* In2Ga3Al2P7 (R3m): PBEsol B0 79 GPa
* GaAl2As3 (P63mc, #186), Si-on-As substitution (next to 4 Al), 1 in 24: r²SCAN unit-cell parameter a 3.998 Å, length of lattice vector c 19.83 Å, average of the 4 shortest interatomic distances from the doping site 2.440 Å, change in average atomic volume 0.100 %
* WAlO4 (C2/m, #12), P-on-O substitution (site 3 of 3), 1 in 24: PBEsol substitutional energy 8.74 eV
* CaBiSbO4 (Cm, #8): PBEsol (remark: doubtful) orientationally averaged effective hole mass (harmonic average) 2.035 m_e
* Zr3TiWSi3 (P-6c2, #188), neutral Si interstitial, 32-atom cell, from the pure elements: LDA (remark: doubtful: it includes the strain energy of another functional's geometry) formation enthalpy -0.51 eV
* YbCu4Al8 (Immm), neutral Cu-on-Al antisite (10-fold site), 26-atom cell: SCAN+rVV10 density of electronic states g(E) within roughly 0.4 eV on either side of the Fermi level 0.232 states/eV per atom
* PbSnSSe (Pm, #6), sheet, 2 layers: HISS (remark: doubtful) ionisation energy 5.50 eV
* CuHg2InS4 (Pmn21, #31), Zn-on-Cu substitution, 1 in 4: PBEsol substitutional energy -0.19 eV
* cobalt(III) chloride, sheet: mBEEF ionisation energy 7.74 eV
* CsBiSe2 (R-3m), Pb substituting for Bi, 1 in 7: PBEsol total magnetization of the cell 0.996 μ_B, largest on-site spin moment 0.122 μ_B
* ZrGeSeTe3 (Cmc21): LDA CBM effective mass 0.41 m_e
* Ag2In2GeO6 (C2/m, #12), neutral O vacancy (4-fold site), 33-atom cell, from the pure elements: MACE-MPA-0 (machine-learned potential) formation enthalpy 3.59 eV
* BaZnGe3 (I4mm, #107): r²SCAN density of electronic states g(E) within roughly 0.2 eV on either side of the Fermi level 0.296 states/eV per atom
* HfTa2Cr8Al (P3m1, #156): r²SCAN density of electronic states g(E) within roughly 0.4 eV on either side of the Fermi level 0.712 states/eV per atom
* Sc4ZrNi5(110) surface (P4/mmm, #123), 4.4 Å film: r²SCAN average nearest-neighbor distance ⟨dNN⟩ 2.478 Å, film thickness (nucleus to nucleus) 2.404 Å, minimum nearest-neighbour distance 2.475 Å
* Cs2KI3 (P-3m1, #164): r²SCAN CBM effective mass 0.35 m_e
* Ba8Pd3Cu (R-3m, #166), Pt-on-Pd substitution, 1 in 6: r²SCAN substitutional energy -0.83 eV
* HBiSe2O6, neutral O vacancy (site 4 of 6) in a sheet, 30-atom cell: PBEsol (remark: doubtful) ionisation energy 5.17 eV
* ZrCoNi5Si6 (Cmm2): LDA (remark: doubtful: it includes the strain energy of another functional's geometry) ΔE_mix vs. P6/mmm ZrCo6Si6 and P6/mmm ZrNi6Si6 2.112 meV per atom
* MgLaSn (I4/mmm), neutral O interstitial, 30-atom cell: r²SCAN greatest distance moved by any host atom 0.105 Å
* Pb2SeTe (I41/amd), (001) surface, 9.4 Å film: HISS (remark: doubtful: it includes the strain energy of another functional's geometry) surface energy σ 0.25 J/m^2
* Nb2CrMn (Fm-3m, #225), neutral Nb-on-Cr antisite defect, 32-atom cell: r²SCAN mean radial shift ⟨Δr⟩ of the defect's first neighbours (negative if inward) 0.054 Å, greatest distance moved by any host atom 0.054 Å
* Ti8Sn (I4/mmm, #139), neutral C at an interstitial site, 27-atom cell: BEEF-vdW density of electronic states g(E) within roughly 0.4 eV on either side of the Fermi level 1.256 states/eV per atom
* HfCoSi3(100) surface (Cmmm, #65), 5.7 Å film: HSE06 calculated band gap Eg 0.00 eV
* HfVS2Te2 (P2/m, #10), As-on-Te substitution, 1 in 8: HSEsol total magnetization of the cell 5.45 μ_B, largest on-site spin moment 1.728 μ_B
* Ta5Co(010) surface (Cmmm, #65), 6.6 Å film: HSE06 calculated band gap Eg 0.00 eV
* WMoS2Te2 (Pm), sheet, 1 layer: LDA calculated band gap Eg 1.32 eV
* platinum disulfide (Pnnm, #58): r²SCAN average volume per atom 18.0 Å³/atom; vs experiment: PtS2 (P-3m1): volume 18.26 Å³/atom (diffraction)
* MgZnSnO4 (Cm, #8), S-on-O substitution (site 5 of 6), 1 in 16: r²SCAN substitutional energy 3.32 eV
* Ta5WMo6 (Immm), neutral N interstitial, 24-atom cell: r²SCAN greatest distance moved by any host atom 0.287 Å
* PtBiSb (P213, #198), neutral Sb-on-Bi antisite defect, 24-atom cell, from the pure elements: PBEsol formation enthalpy -0.31 eV
* ScHfNi (Pnma, #62): PET-OMat-S (machine-learned potential) B0 97 GPa